| compound | symmetry | system | lab value | method | result |
|---|---|---|---|---|---|
| MgZnSe2 | R3m | - | - | PBE0@PBE | calculated band gap 3.4 eV |
| CaCd2Sb2 | P-3m1, no. 164 | - | volume 28.44 Å³/atom (diffraction) | DFT-PBEsol | volume 28 Å³/atom |
| TaNbSb2 | Imm2, no. 44 | - | - | PET-OMAD-S (machine-learned potential) | volume 21 Å³/atom |
| RuSe2 | Pnnm, no. 58 | at the lattice parameters of FeSe2 | - | DFT-PBEsol | bulk modulus 261 GPa |
| GaAl3P3As | R3m, no. 160 | [0001] axis strained uniaxially by +1% | - | DFT-PBEsol | hole mass (harmonic mean over directions) 0.293 m_e; energy relative to the unstrained cell 0.906 meV/atom; uniaxial stress, positive in tension 1.437 GPa |
| MgIr2O4 | Fd-3m, no. 227 | biaxially strained by +2% in the (001) plane | - | HSE06@PBE | calculated smallest direct gap 2.583 eV |
| β-Sn3N4 | P63/m | +1.5% uniaxial strain along [0001] | unstrained Sn3N4 (γ, spinel, Fd-3m): density 7.42 g/cm³ | DFT-PBE | lattice constant a 8.903 Å; lattice constant c 3.523 Å; density 5.659 g/cm³; mean distance to the nearest neighbour 2.056 Å; shortest distance from N to its first shell of neighbours 2.047 Å; longest distance from N to its first shell of neighbours 2.079 Å |
| TiPtNi2Si4 | Pm, no. 6 | under 10 GPa pressure | - | PET-OMat-S (machine-learned potential) | volume 13 Å³/atom |